HSE06 gives BaPBiO₆ (P312) a computed smallest direct gap of 3.253 eV, a shear modulus (Hill average) of 45.19 GPa, a Young's modulus (Hill average) of 118.8 GPa, an elastic constant C11 of 230.3 GPa, an elastic constant C12 of 118.8 GPa and an elastic constant C13 of 50.26 GPa.
SevenNet-0 (machine-learned potential) gives Cs2RbMg3H9 (R-3m) (-3% uniaxial strain along [11-20], other dimensions held) (remark: without LO-TO splitting) a highest zone-center phonon frequency of 1114 cm-1.
HSE06 predicts that CaGeO₃ perovskite (Pnma) (+0.5% strain applied along the [001] axis) has a computed smallest direct gap of 3.949 eV.
r2SCAN gives the calcium hafnium vanadium oxide CaHfV₂O₈ (I4̄m2) a lowest optical phonon at the zone centre (negative if imaginary) of 90.72 cm⁻¹, a mean lattice thermal conductivity at 300 K of 4.825 W/(m K), a lattice thermal conductivity across the c axis at 300 K of 4.597 W/(m K), a lattice thermal conductivity along the c axis at 300 K of 5.281 W/(m K) and a mean lattice thermal conductivity at 300 K with a single isotope of each element of 4.833 W/(m K).
r2SCAN+SOC predicts that intermetallic ZrZn₂Ga (I4/mmm) has a computed band gap of 0.0 eV.
r2SCAN+D3(BJ) gives CoAsO4 (C2/m) (+2.4% biaxial strain in the (100) plane) a lowest optical phonon at the zone centre (negative if imaginary) of 225.5 cm⁻¹.
HSE06 gives the cobalt silicide Co₃Si (Pm3̄m) a volume of 12 Å³/atom.
HSE06 predicts that Ni2SiO4 (Fd-3m) (+1.6% biaxial strain in the (110) plane) has a volume of 9 Å³/atom. Experimentally, unstrained Ni2SiO4 (Fd-3m) has a volume of 9.30 Å³/atom (293 K, diffraction).
r2SCAN predicts that intermetallic Nb₂Ru₃Sn₂ (R3m) (remark: doubtful: the gap is so narrow that the bands may be inverted) has a mean electron effective mass of 0.27 m_e.
PET-OMAD-S (machine-learned potential) gives the potassium gallium telluride KGaTe₂ (I4/mcm) a shear modulus (Hill average) of 14.30 GPa, a Young's modulus (Hill average) of 34.87 GPa, an elastic constant C11 of 35.07 GPa, an elastic constant C12 of 13.90 GPa, an elastic constant C13 of 8.46 GPa and an elastic constant C33 of 56.32 GPa.
PET-OMat-S (machine-learned potential) predicts that intermetallic WPd₃ (I4/mmm) has a lowest optical phonon at the zone centre (negative if imaginary) of 108.9 cm⁻¹.
RPA@r2SCAN gives TiV3 (Fm-3m) a formation energy of 0.1 eV/atom.
vdW-DF-cx gives WMoS4 (P-6m2) (+4.5% biaxial strain in the (0001) plane, other dimensions held) an energy relative to the unstrained cell of 59.13 meV/atom and a mean in-plane stress, positive in tension of 11.14 GPa.
r2SCANh gives Rb3KI4 (Cmmm) (-3% biaxial strain in the (001) plane, other dimensions held) a computed band gap of 5.1 eV.
HSE12+SOC predicts that Hg₃CdSeS₂Te (Cm) has a computed band gap of 0.5 eV.
r2SCAN+rVV10 predicts that intermetallic Nb₁₁Fe (Immm) has a computed band gap of 0.0 eV.
HSE06+D3(BJ) predicts that 1T-TaSe₂ (-2% strain applied along the [11̄00] axis) has a lowest optical phonon at the zone centre (negative if imaginary) of 165.4 cm⁻¹.
HSE06 gives Ge2BiAsTe5 (Cm) a computed smallest direct gap of 0.379 eV.
r2SCAN0 predicts that Al₆P₂AsSb₃ (P3m1) (lattice fixed to that of Ga₆P₂AsSb₃) has a computed band gap of 1.8 eV.
optB88-vdW gives Li₅KH₄At₂ (C222) a volume of 18 Å³/atom.
PBEsol predicts that ordered Sr₀.₅Ca₀.₅Cl₂ (P4/mmm) (1/1 superlattice) has a mean electronic relative permittivity of 3.118, a long-wavelength refractive index (mean over directions) of 1.766 and a birefringence (extraordinary less ordinary index) of 0.002.
optB88-vdW gives intermetallic Fe₂CoPtNi₂ (P4mm) (biaxially strained by -0.8% in the (110) plane) a density of states within about 0.2 eV of the Fermi level of 1.013 states/eV per atom, a spin polarisation near the Fermi level of -61.64 % and a largest spin moment on one atom of 2.663 μB.
MS-PBEl predicts that AlGa₂NP₂ (I4̄m2) (-3% strain applied along the [001] axis) has a volume of 17 Å³/atom.
DD-RSH-CAM predicts that Ba5P4 (Cmce) has a computed band gap of 1.6 eV.
PET-OMAD-S (machine-learned potential) gives the titanium copper telluride Ti₆CuTe₂ (P6̄2m) a lowest optical phonon at the zone centre (negative if imaginary) of 105.2 cm⁻¹.
HSE06 predicts that intermetallic TaW₂ (Cmcm) has a density of states within about 0.2 eV of the Fermi level of 0.369 states/eV per atom.
MACE-MPA-0 (machine-learned potential) predicts that TaMo3 (Immm) (+1.5% shear strain between [010] and [001]) (remark: without LO-TO splitting) has a highest zone-center phonon frequency of 241 cm-1.
r2SCAN predicts that Al₂In₃As₂P₃ (Imm2) has a density of 4.343 g/cm³, a mean distance to the nearest neighbour of 2.492 Å, a lattice constant a of 4.100 Å, a lattice constant b of 4.110 Å, a lattice constant c of 29.09 Å and a mean distance from the P site to its 4 nearest neighbours of 2.483 Å.
mBJ predicts that K2PtS2 (Immm) (remark: doubtful) has a hole mass (harmonic mean over directions) of 1.957 m_e.
PBEsol gives CsClF (I4/mmm) a lowest optical phonon at the zone centre (negative if imaginary) of 35.98 cm⁻¹, a mean electronic relative permittivity of 2.823, a long-wavelength refractive index (mean over directions) of 1.680 and a birefringence (extraordinary less ordinary index) of 0.434.
r2SCAN predicts that the tungsten titanium carbide WTiC₂ (Amm2) has a phonon-limited resistivity at 300 K of 81 μΩ cm.
BEEF-vdW gives the scandium telluride Sc₂Te (I4/mmm) (biaxially strained by +3% in the (001) plane) a density of states within about 0.2 eV of the Fermi level of 1.171 states/eV per atom, an energy relative to the unstrained cell of 12.65 meV/atom and a mean in-plane stress, positive in tension of 2.728 GPa.